Crystal	Space group	Case	measured	Method	Result
Ge3Si3N8	Pm	neutral Si-site vacancy (V_Si) (site 2 of 3), 28-atom cell	-	GGA-PBEsol	average outward breathing displacement of the defect's nearest neighbours 0.059 Å; maximum host-atom displacement 0.183 Å
chalcopyrite-type CuPN2	-	-	a = 4.503, c = 7.616 Å (powder X-ray diffraction)	r²SCAN	unit-cell edge length a 4.460 Å; lattice constant c 7.671 Å; ρ_calc 5.333 g/cm^3; ⟨dNN⟩ 1.757 Å; minimum atomic pair distance r_min 1.643 Å